Within rigid-ion Morse (force field), antifluorite Li₂O (+2.4% (110) biaxial strain) is found to have an average volume per atom of 8.5 Å³/atom. Experimentally, unstrained Li2O (Fm-3m) has a volume of 8.18 Å³/atom (diffraction).
ZrRu2In (space group Fm-3m) was studied in PBEsol, where its average volume per atom equals 16.4 Å³/atom.